DFT results

At the HSE level, Au4PtCr3 (P2/m, monoclinic) (uniaxial [100] strain of +2.4%) shows an average DOS within approximately ±0.4 eV of the Fermi level of 0.308 states/eV per atom and a max. atomic spin moment ms of 3.939 μB.
At the GGA-PBEsol level, MoB (I41/amd, tetragonal) shows a formation energy from the elements of -0.57 eV per atom. Measurements on it find a formation enthalpy of -103.9 kJ/mol (powder, 298 K).
According to HSE06+D3(BJ), C8H7Cl4N2O2 (P21/m, monoclinic) (1.5 GPa) has an average DOS within approximately ±0.4 eV of the Fermi level of 0.034 states/eV per atom.
According to r²SCANh, ordered Cd0.25Zn0.75S0.5Te0.5 (R3m, rhombohedral) has a theoretical Eg (direct) of 0.797 eV.